| formula | space group | case | method | calculated smallest direct band-gap energy E_g,dir [eV] | lab value |
|---|---|---|---|---|---|
| CuSO4 | Pnma | - | revPBE+D3 | 0.60 | - |
| inverse spinel iron orthotitanate | Imma, No. 74 | - | B3LYP | 1.75 | Fe2TiO4 (Fd-3m): band gap = 2.2 eV |
| Bi2I4O13 | P212121, No. 19 | geometry optimized with r2SCAN | PBE0 | 5.19 | - |
| ilmenite NaBiO3 | R-3 | - | GGA-PBE | 1.24 | - |
| Fe2BP3O12 | P63/m, No. 176 | geometry: r2SCAN+U | B3LYP | 4.10 | - |
| danburite (CaSi2B2O8) | - | - | r2SCAN+rVV10 | 6.43 | - |
| potassium peroxide (K2O2) | Cmce, No. 64 | - | r²SCAN | 2.99 | - |
| Zn3In2S6 | P3m1 | on the r2SCAN+rVV10 structure | HSE | 0.77 | band gap = 2.8 eV (optical absorption) |